Simulation summary

HSE03 gives GaAlNP (P3m1) (+1.5% uniaxial strain along [0001]) a theoretical band gap of 0.00 eV. DFT-LDA gives Fe3PtPd2 (Cmmm) a theoretical band gap of 0.00 eV. vdW-DF-cx predicts that Ba4PI4Br (C2/m) has a theoretical band gap of 1.93 eV. r²SCAN0 predicts that c-BAs (+1.12% shear strain between [110] and [001]) has a theoretical band gap of 2.58 eV. As measured, unstrained BAs (cubic (zinc blende), F-43m) has a band gap of 1.82 eV (single crystal, 300 K, UV-visible absorption). HSE06+D3 gives PbCl4 (I-42m) a theoretical band gap of 3.51 eV. mBJ predicts that AgPbTeF (P4/nmm) (at 3 GPa) has a theoretical band gap of 1.49 eV. DFT (PBEsol) predicts that Y2Zr2PbSb (Imma) has a theoretical band gap of 0.00 eV. HSE06 hybrid DFT gives LaPdBi2 (P4/nmm) a theoretical band gap of 0.00 eV. HSE06 hybrid DFT predicts that Be2CdZnTe4 (I-4) has a theoretical band gap of 2.82 eV. DD-PBE0 gives rhombohedral perovskite KNbO3 (+2.4% biaxial strain in the (11-20) plane, other dimensions held) a theoretical band gap of 4.25 eV. HSE06 hybrid DFT gives Sc2PdCu (P4/mmm) (on the lattice of Sc2PdAg) a theoretical band gap of 0.00 eV. HSE06 hybrid DFT predicts that MgCdPt2O6 (R3) has a theoretical band gap of 2.43 eV. HSE06 hybrid DFT predicts that In4Sn (C2/m) (-1.5% biaxial strain in the (001) plane) has a theoretical band gap of 0.00 eV. r2SCAN meta-GGA gives Mg3Y2La (P4/mmm) (on the lattice of Mg3Y2Sc) a theoretical band gap of 0.00 eV. SCAN+rVV10 gives In2Bi2S5 (P-3m1) a theoretical band gap of 0.00 eV. vdW-DF-cx predicts that RbKPb2Sb2 (P4mm) has a theoretical band gap of 0.00 eV. HSE06 hybrid DFT gives SnF4 (I41md) a theoretical band gap of 5.40 eV. HSE06 hybrid DFT predicts that LaTiTaO6 (P-31c) (+1% biaxial strain in the (0001) plane, other dimensions held) has a theoretical band gap of 5.21 eV. HSE06 hybrid DFT gives Hf3PtS7Te (R3m) a theoretical band gap of 1.05 eV. HSE06 hybrid DFT gives BaFeO3 (Pm-3m) (-0.75% biaxial strain in the (001) plane) a theoretical band gap of 0.00 eV. HSE06 hybrid DFT predicts that Hf2TiSiC4 (P3m1) (at 8 GPa) has a theoretical band gap of 1.54 eV. DFT-LDA gives Ca2Co2BSi (Immm) (-3% biaxial strain in the (100) plane, other dimensions held) a theoretical band gap of 0.00 eV. DFT (PBEsol) predicts that IrPdCuGa (F-43m) (-1% biaxial strain in the (001) plane) has a theoretical band gap of 0.00 eV. HISS predicts that LuScSe2 (R-3m) has a theoretical band gap of 0.00 eV.